DFT results

We ran DFT-PBEsol on LiCo2GaO4 in C2/m (at 16 GPa) and found that its volume is 8.0 Å³/atom.
When WMo2AlN4 in Cm is calculated with MACE-MPA-0 (machine-learned potential), the volume is 11.9 Å³/atom.
We ran PET-OMat-S (machine-learned potential) on CaMnSO2 in P4/mmm and found that its volume is 14.6 Å³/atom.
When InAl2N3 in P3m1 is calculated with PET-OMat-S (machine-learned potential), the volume is 12.3 Å³/atom.
When Mo3Ni in Pm-3m is calculated with PW91, the volume is 14.5 Å³/atom.
When GaB2N2P in P3m1 is calculated with rev-vdW-DF2, the volume is 9.5 Å³/atom.
When Fe4PtNi3 in C2/m (+0.5% biaxial strain in the (001) plane) is calculated with EAM (force field), the volume is 11.5 Å³/atom.
We ran DFT-PBEsol on PbAl2ZrO6 in P4/mmm and found that its volume is 10.2 Å³/atom.
We ran DFT-PBE on rocksalt GaN in Fm-3m (+1.6% strain applied along the [111] axis) and found that its volume is 9.8 Å³/atom. In the lab, unstrained GaN (P63mc) shows a volume of 11.52 Å³/atom (diffraction).
We ran DFT-PBEsol on HgZnS2 in P3m1 and found that its volume is 22.2 Å³/atom.
When ordered Cs0.5K0.5Cl in R-3m is calculated with DFT-PBE, the volume is 37.9 Å³/atom.
We ran DFT (LDA) on Si2GeN4 in P2_1/m and found that its volume is 10.9 Å³/atom.
When ThTc2Si2 in I4/mmm (-1.6% biaxial strain in the (001) plane) is calculated with optB86b-vdW, the volume is 17.5 Å³/atom.
When Si5C3 in Pm (+1% uniaxial strain along [100]) is calculated with rev-vdW-DF2, the volume is 12.9 Å³/atom.
We ran DFT-PBE on Zr2NTe in Pmm2 (biaxially strained by -3% in the (100) plane) and found that its volume is 17.6 Å³/atom.
We ran DFT-PBEsol on RhAl5 in Amm2 (+1.5% strain applied along the [010] axis) and found that its volume is 15.2 Å³/atom.
When Cu2ZnSnS4 in I-4 (-0.75% strain applied along the [001] axis) is calculated with DFT-PBEsol, the volume is 19.4 Å³/atom. Experimentally, unstrained Cu2ZnSnS4 (I-4) has a volume of 20.02 Å³/atom (293 K, diffraction).
We ran DFT (LDA) on TaW3 in Pm-3n and found that its volume is 16.1 Å³/atom.
We ran SCAN on VNbCN in P3m1 and found that its volume is 9.8 Å³/atom.
When Ga2PN in Ima2 (C2 atomic arrangement) is calculated with MACE-MPA-0 (machine-learned potential), the volume is 16.1 Å³/atom.
When Ti2Nb3N5 in C2/m (-1% strain applied along the [100] axis) is calculated with DFT (r2SCAN), the volume is 10.2 Å³/atom.
We ran DFT-PBEsol on α-Si3N4 (biaxially strained by +1% in the (0001) plane) and found that its volume is 10.8 Å³/atom. Measurements on unstrained Si3N4 (P31c) find a volume of 10.49 Å³/atom (diffraction).
When TaMo in Pm-3m is calculated with DFT-PBEsol, the volume is 16.3 Å³/atom.
When Ca3SiO in Pm-3m is calculated with DFT (r2SCAN), the volume is 20.9 Å³/atom. Experimentally, Ca3SiO (Pnma) has a volume of 20.98 Å³/atom (diffraction).